| crystal | symmetry | method | remark | mean atomic volume [Å3/atom] | expt. |
|---|---|---|---|---|---|
| NbW₃ intermetallic | P4/mmm, no. 123 | DFT-PBEsol | - | 16.1 | - |
| GaAlNP | R3m, no. 160 | DFT-PBEsol | - | 15.2 | - |
| antifluorite Li₂Se | Fm3̄m, no. 225 | PBE+D3(BJ) | - | 16.9 | volume = 18.05 Å³/atom (diffraction) |
| L12 MnPt3 | Pm-3m | DFT-PBEsol | - | 14.5 | volume = 14.80 Å³/atom (diffraction) |
| zincblende InSb | - | r2SCAN+D4 | - | 34.8 | volume = 34.12 Å³/atom (diffraction) |
| Ca2Pd3AuSi4 | C222 | DFT-PBE | - | 18.1 | - |
| Fe4Co6MnPdNi4 | Fmmm | DFT-PBEsol | - | 11.0 | - |
| In₂Ga₂SSe₃ | P3m1, no. 156 | PET-OMat-S+D3(BJ) (machine-learned potential) | - | 26.1 | - |
| orthorhombic Ba₂In₂O₅ | - | DFT-PBE | - | 17.7 | volume = 16.97 Å³/atom (diffraction) |
| Zn₃Ag₅ intermetallic | Amm2, no. 38 | PET-OMAD-S (machine-learned potential) | - | 15.6 | - |
| c-BP | - | PET-OMAD-S+D3(BJ) (machine-learned potential) | - | 11.3 | volume = 11.77 Å³/atom (diffraction) |
| tetragonal perovskite SrSnO₃ | - | rigid-ion Morse (force field) | - | 13.4 | SrSnO3 (Pnma): volume = 13.13 Å³/atom (diffraction) |
| hafnium oxide HfO₂ | P4₂/nmc, no. 137 | MACE-MPA-0 (machine-learned potential) | - | 11.3 | HfO2 (P21/c): volume = 11.53 Å³/atom (diffraction) |
| beta-H₂CdO₂ | - | r2SCAN+rVV10 | - | 9.7 | H2CdO2 (Cm): volume = 9.85 Å³/atom (diffraction) |
| NiAg₃In₈ intermetallic | P422, no. 89 | DFT-PBE | - | 22.2 | - |
| SiC | Pm, no. 6 | GFN1-xTB (tight binding) | - | 11.7 | SiC (R3m): volume = 10.33 Å³/atom (diffraction) |
| rocksalt NaF | - | DFT-r2SCAN | - | 12.1 | volume = 12.44 Å³/atom (303 K, diffraction) |
| rutile-type MoO₂ | - | DFT-r2SCAN | - | 10.9 | volume = 11.02 Å³/atom (diffraction) |
| Sn₂AuAg₄In₅ intermetallic | Cm, no. 8 | DFT-PBEsol | - | 21.5 | - |
| lead mercury tin sulfide PbHg₂Sn₂S₅ | I4/mmm, no. 139 | r2SCAN+rVV10 | doubtful: the cell's symmetry or starting geometry may have kept it from a lower structure | 23.2 | - |
| Ge₅C | P3m1, no. 156 | DFT-r2SCAN | - | 19.2 | - |
| ferroelectric LiNbO3 | R3c | DFT-PBE | - | 10.9 | volume = 10.55 Å³/atom (diffraction) |
| CuPd5P2As2 | Fmm2 | DFT-PBEsol | - | 17.4 | - |
| WCrO6 | Imma | vdW-DF-cx | - | 14.3 | - |